NbSi₄Ti₃ (Pmmm, no. 47) was studied in PET-MAD-S 1.6 (machine-learned potential), where its lowest q = 0 optical phonon frequency ν_opt (minus sign if imaginary) equals -57.06 cm⁻¹. Cu₅NiSn₂ (Pm, no. 6) (uniaxially strained by -0.8% along [001]) was studied in DFT-PBEsol, where its density of electronic states g(E) within roughly 0.2 eV on either side of the Fermi level equals 0.333 states/eV per atom, its E_strained − E_unstrained equals 0.432 meV atom⁻¹ and its applied uniaxial stress (σ > 0 for tension) equals -1.198 GPa. Within PET-MAD-S 1.6 (machine-learned potential), ordered Ga₀.₅Al₀.₅Sb (P3m1, no. 156) (uniaxially strained by +0.75% along [11-20]) is found to have an E_strained − E_unstrained of 0.419 meV atom⁻¹ and an applied uniaxial stress (σ > 0 for tension) of 0.606 GPa. Within DFT-PBEsol, Nb₂O₉Pb₃Zr (P4mm, no. 99) (uniaxially strained by +1.6% along [001]) is found to have an atomic volume of 13.7 Å3/atom. Within HSE06@PBE, famatinite Ga₀.₇₅Al₀.₂₅As is found to have a calculated min. direct gap of 1.587 eV. In the lab, Ga0.75Al0.25As (alloy, F-43m) shows a band gap of 1.81 eV (film, 300 K, direct, reflectivity). Within DFT-PBE, ordered GaP₀.₂₅As₀.₅Sb₀.₂₅ (I-42m, no. 121) is found to have a lowest q = 0 optical phonon frequency ν_opt (minus sign if imaginary) of 74.68 cm⁻¹. wurtzite InAs (P63mc) was studied in GFN1-xTB (tight binding) (remark: without LO-TO splitting), where its ω_max(Γ) equals 232 cm⁻¹. In the lab, InAs (P63mc) shows a highest zone-centre phonon of 217.2 cm⁻¹ (nanostructure, 78 K, Raman scattering). ordered Sn₀.₅Ge₀.₅S₂ (P-3m1, no. 164) ([11-20], [0001] shear strain component = +1.12%) was studied in rev-vdW-DF2 (remark: doubtful), where its hole effective mass (harmonic mean over directions) equals 0.971 m0.